Computed values

Crystal, Space group, System, Method, Remark, Result, experimental value
BP, "Fmm2, #42", -, GFN1-xTB (tight binding), -, ΔE relative to P63/mmc 2.74 meV/atom, -
Sr2WO4, I4/mmm, -, DFT-PBE, -, density of states N(E) averaged over approximately EF ± 0.2 eV 0.323 states/eV per atom, -
MoRu2Si6, "I4/mmm, #139", -, DFT (LDA), -, V/N 12.9 Å^3/atom, -
Na2ReCl6, Fm-3m, -, DFT-r2SCAN, -, total magnetic moment per atom 0.33 μB/atom, -
CoPdGeSi, "Pmn2_1, #31", -, DFT-PBE, -, formation energy per atom -0.38 eV/atom, -
MoTe2, -, "ultrathin sheet, +1% biaxial strain in its plane", DFT-HSE06, -, conduction band minimum below the vacuum level 3.62 eV, -
Cu4AgPt, "Pm, #6", +0.5% biaxial strain in the (001) plane, DFT-PBEsol, -, density of states N(E) averaged over approximately EF ± 0.2 eV 0.290 states/eV per atom; strain-induced change in total energy 0.494 meV/atom; average in-plane stress (tensile positive) 1.523 GPa, -
ZnHgS2, "P3m1, #156", -2.4% biaxial strain in the (0001) plane, HSE06@PBE, -, calculated minimum vertical band gap 1.388 eV, -
FeB-type TiSi, Pnma, +0.75% uniaxial strain along [001], PET-MAD-S 1.6 (machine-learned potential), -, V/N 14.9 Å^3/atom, -
CuAu-ordered Ga2AsSb, "P-4m2, #115", -, DFT-r2SCAN, -, bulk modulus B 61 GPa, -
Ge3Si2, "R3m, #160", -0.8% biaxial strain in the (0001) plane, DFT-PBE, -, me* 0.26 m_e, -
TaHfC, "P3m1, #156", -, DFT-PBE, -, density of states N(E) averaged over approximately EF ± 0.2 eV 0.955 states/eV per atom; avg. Fermi velocity vF 2.923 10⁵ m/s, -
NbFePb2O6, "P4/mmm, #123", -, DFT-PBEsol, -, density of states N(E) averaged over approximately EF ± 0.2 eV 0.323 states/eV per atom; spin polarisation near the Fermi level -48.20 %; largest atomic spin magnetic moment 2.939 Bohr magnetons, "PbFe0.5Nb0.5O3 (alloy, rhombohedral perovskite, R3): ordered moment = 0.8 μB (polycrystal, for Fe, 77 K, neutron diffraction)"
BaCsI3, "Pnma, #62", -0.75% uniaxial strain along [001], DFT-r2SCAN, -, me* 1.01 m_e, -
demicheleite-(Cl) (BiSCl), -, +4.5% uniaxial strain along [001], PBE+D3(BJ), -, strain-induced change in total energy 1.377 meV/atom; tension-positive uniaxial stress 0.357 GPa, -
CdSnO2, P4/nmm, -, r2SCAN+D3(BJ), -, V/N 15.9 Å^3/atom, -
IrO2, -, "ultrathin sheet, +0.5% biaxial strain in its plane", DFT-PBEsol, -, calculated bandgap energy 0.00 eV, -
W2CdMgO8, "P2, #3", -, optB88-vdW, doubtful: it includes the strain energy of another functional's geometry, formation energy per atom -2.43 eV/atom, -
BiLiI4, "Imma, #74", -1% biaxial strain in the (001) plane, PW91, -, calculated bandgap energy 1.75 eV, -
PtIrTa5Nb, "Pmm2, #25", -, DFT-PBE, -, formation energy per atom -0.45 eV/atom, -
LiNiF3, "Pm-3m, #221", -, MACE-MPA-0 (machine-learned potential), -, bulk modulus B 94 GPa, -
Nb3TaN4, "Imm2, #44", -1.2% biaxial strain in the (001) plane, MACE-MPA-0 (machine-learned potential), -, V/N 10.7 Å^3/atom, -
InCuAl2O4, P-6m2, -, DFT-r2SCAN, -, lowest zone-center optical phonon frequency (negative if imaginary) 61.89 cm-1, -
2H-CuInO2, P63/mmc, -, DFT (LDA), doubtful: it includes the strain energy of another functional's geometry, formation energy per atom -1.37 eV/atom, -
Hg3CdS3Te, "Pmm2, #25", -, PET-OMat-S (machine-learned potential), -, V/N 23.6 Å^3/atom, -
PbCaCl4, "P4/nmm, #129", -, rev-vdW-DF2, -, V/N 26.3 Å^3/atom, -
InGaSSe, -, "sheet, -0.75% biaxial strain in its plane", SevenNet-0 (machine-learned potential), without LO-TO splitting, highest optical phonon frequency at Γ 275 cm-1, -
SnSSe, "P-3m1, #164", -0.8% biaxial strain in the (0001) plane, PET-OMat-S+D3(BJ) (machine-learned potential), -, V/N 23.9 Å^3/atom, -
AlGaPSb, "R3m, #160", +1% biaxial strain in the (0001) plane, DFT-PBE, -, lattice parameter a 4.174 Å; c 20.29 Å; ρ_calc 4.058 g/cm³; average nearest-neighbour interatomic distance 2.476 Å; shortest Sb–X distance (X in the first shell) 2.612 Å; largest Sb–ligand distance in the first coordination shell 2.692 Å, -
TiBaO3, "C222_1, #20", +2.4% biaxial strain in the (001) plane, DFT-PBE, -, calculated bandgap energy 2.08 eV, unstrained TiBaO3 (P4mm): band gap = 3.2 eV
MoTiN2, "P-6, #174", "+2% uniaxial strain along [11-20], other dimensions held", DFT-r2SCAN, -, strain-induced change in total energy 6.021 meV/atom; tension-positive uniaxial stress 9.406 GPa, -
Pb2ZrTiO6, P4mm, -1% uniaxial strain along [001], DFT-PBE, -, lowest zone-center optical phonon frequency (negative if imaginary) 44.45 cm-1; direction-averaged optical dielectric constant 6.229; mean long-wavelength refractive index 2.496; optical birefringence (extraordinary minus ordinary) -0.086, "PbZr0.5Ti0.5O3 (alloy, P4mm): refractive index = 2.54 (film, ellipsometry at 633 nm); PbZr0.5Ti0.5O3 (perovskite, P4mm): electronic permittivity = 5.64 (film, spectroscopic ellipsometry)"